| Crystal | Symmetry | Case | Theory | Computed Eg [eV] | expt. |
|---|---|---|---|---|---|
| Bi2S3 | - | two-dimensional crystal | PBE | 1.10 | - |
| Cd3Hg3SeTe5 | Cm | +1% [100] uniaxial strain | PBEsol | 0.00 | - |
| W3S4Se2 | - | two-dimensional crystal | HSE06 | 2.42 | - |
| Sr2GaTaO6 | I4/m | -1% [001] uniaxial strain | PBEsol | 4.09 | - |
| CoFe | P4/mmm | - | BLYP | 0.00 | CoFe (phase not stated): band gap = 0 eV (metallic, no gap) |
| Ni3B | Pnma | at 6 gigapascals | optB88-vdW | 0.00 | Ni3B (Pnma) at ambient pressure: band gap = 0 eV (a metal, no gap) |
| Sr2ZrTiO6 | Pmm2 | - | HSE06 | 4.09 | - |
| Ga2AlAs3 | Cm | Cm ordering, 50% unlike pairs | HSE06@PBE | 1.56 | - |
| ordered Sn0.2Si0.8C | P3m1 | at 3 gigapascals | HSE06@PBE | 1.46 | - |
| ordered AlSe0.5S0.5 | P-6m2 | biaxially strained by +1.6% in the (0001) plane | GW (G0W0@PBE) | 2.04 | - |
| LaTaO4 | P-4m2 | - | HSE06 | 3.56 | - |
| CsAgF2 | R-3m | - | PBE0 | 4.62 | - |
| HfO2 | Pca21 | - | rVV10 | 4.28 | HfO2 (amorphous): band gap = 5.7 eV (electron energy loss spectroscopy) |
| ordered Ga0.5Al0.5N | P3m1 | biaxially strained by -0.75% in the (0001) plane | PBE | 2.73 | - |
| rutile TiO2 | P4_2/mnm | +0.75% [001] uniaxial strain | HSE06 | 3.39 | unstrained TiO2 (rutile, P42/mnm): band gap = 3.0 eV (direct) |
| Cd3S2Te | I4/mmm | - | HSE03 | 0.00 | - |
| Zn3SeTe2 | C222 | - | PBEsol | 1.06 | - |
| MgAuAl | F-43m | on the lattice of LuAuAl | PBE | 0.00 | - |
| Zn4SSe2Te | Pmm2 | -1% [100] uniaxial strain | vdW-DF-cx | 1.16 | - |
| In2AlAsSb2 | P3m1 | in the unit cell of Ga2AlAsSb2 | PBEsol | 0.00 | - |
| FeS | Pnma | - | PW91 | 0.00 | FeS (hexagonal troilite, P-62c): band gap = 0.04 eV |
| cubic Si3N4 | - | - | PBE | 3.38 | band gap = 4.8 eV (cubic spinel, powder, soft X-ray absorption and emission spectroscopy) |
| hexagonal Mg2Ni | P6_222 | biaxially strained by -1.2% in the (10-10) plane | revPBE | 0.00 | - |
| KScSn2O6 | Amm2 | - | HSE03 | 2.66 | - |
| W2NbMoGe2Si6 | Pm | biaxially strained by +1% in the (001) plane | PBE | 0.00 | - |
| LaYPt4Si4 | Cmmm | -0.5% [100] uniaxial strain | optB88-vdW | 0.00 | - |
| MoSSe | - | two-dimensional crystal, ΔL/L0 = +1.6% along the in-plane direction orthogonal to a shortest lattice vector, other dimensions clamped | PBE | 1.38 | - |
| TaCr2MoCN3 | P3m1 | - | HSE03 | 0.00 | - |
| CaHgOS | P63mc | -0.8% biaxial strain in the (0001) plane | r2SCAN | 1.14 | - |
| Li8SiGeO8 | Amm2 | +1.6% [010] uniaxial strain | HSE06@PBE | 6.38 | - |
| Mg3SSe2 | I-4m2 | - | revPBE+D3(BJ) | 3.04 | - |
| Na3LiNb4O12 | C2 | biaxially strained by +1.5% in the (001) plane | rev-vdW-DF2 | 3.58 | - |